DFT results

[MS2] CuHg(SeO₃)₂ (P2₁/c): spin moment of copper = 0.69 Bohr magnetons
[r²SCAN+D3] trippkeite (CuAs₂O₄): spin moment of copper = 0.69 Bohr magnetons
[r2SCAN] Tl-2212 (Tl₂Ba₂CaCu₂O₈): spin moment of copper = 0.45 Bohr magnetons
[rVV10] chalcanthite (CuSO₄·5H₂O): spin moment of copper = 0.70 Bohr magnetons
[r²SCAN+D3] perovskite KCuF3 (I4/mcm): spin moment of copper = 0.73 Bohr magnetons [observed: ordered moment = 0.49 μB (for Cu)]
[PBE0] Rb₂CuCl₄ (Cmce): spin moment of copper = 0.66 Bohr magnetons